When NiSnZr in #189 is calculated with DFT (r2SCAN), the atomic volume is 17.8 A^3/atom. As measured, NiSnZr (F-43m) has a volume of 19.04 Å³/atom (diffraction).